Calculated properties

r²SCAN, for the best-conducting or the mean polarisation gives Rh5CdZnIn37 [P1] a lowest plasmon energy ħω_p (highest-conductivity or averaged polarization) of 11.86 eV. isotropic Eliashberg theory in PBEsol predicts that Ca2N (dicalcium nitride) [R-3m] has a superconducting critical temperature Tc from the isotropic Eliashberg equations of 0.0 K. HSE gives BiAlO3 [Cmcm] an average volume per atom of 13 A^3/atom. HSE predicts that Pb2WO5 [Cc] has a calculated min. direct gap of 3.78 eV. In experiments on Pb2WO5 (C2/c), the band gap is 3.4 eV (powder, UV/Vis reflectance edge). HSE predicts that Li2ZnSiS4 [I-4] has a calculated band-gap energy of 4.5 eV. When Li2ZnSiS4 (orthorhombic) is measured, the band gap is 3.9 eV. r²SCAN+D4 with independent particles and HSE06's gap gives SbTeCl9 [P63] a polarization anisotropy of the absorption onset of 0.03 eV. r²SCAN+rVV10 gives BeB2CN4 [Cm] an average volume per atom of 9 A^3/atom. isotropic Eliashberg theory in PBEsol predicts that Li2ZnGa [F-43m] has a superconducting critical temperature Tc from the isotropic Eliashberg equations of 0.1 K.